Calculated properties

With PBE+D3, we obtain for B2 CoAl a Co spin moment of 0.00 Bohr magnetons.
As measured, CoO (Fm-3m) has an ordered moment of 3.8 μB (NaCl type, for Co, extrapolated to 0 K). With LDA, we obtain for cubic CoO (Fm-3m) a Co spin moment of 2.15 Bohr magnetons.
When RbCoF3 (phase not stated) is measured, the ordered moment is 3 μB (for Co, 4.2 K). Calculations on RbCoF3 (Pm-3m) with BLYP yield a Co spin moment of 2.52 Bohr magnetons.
Calculations on CoGa3 (P42/mnm) with optB86b-vdW yield a Co spin moment of 0.00 Bohr magnetons.
Calculations on Co2TiSi (Fm-3m) with B3LYP yield a Co spin moment of 1.31 Bohr magnetons and a Ti spin moment of 0.29 Bohr magnetons.
Measurements on Co2TiSn (Fm-3m) find an ordered moment of 1.03 μB (for Co, Moment per Co). Calculations on Heusler Co2TiSn (Fm-3m) with r2SCAN0 yield a Co spin moment of 1.70 Bohr magnetons and a Ti spin moment of 0.79 Bohr magnetons.
Experiment gives Co3Sn2S2 (R-3m) an ordered moment of 0.3 μB (rhombohedral shandite, for Co, earlier transport measurements as cited). Calculations on Co3Sn2S2 (R-3m) with BEEF-vdW yield a Co spin moment of 0.38 Bohr magnetons.
With HSE06+D3, we obtain for CoB (Pnma) a Co spin moment of 0.00 Bohr magnetons.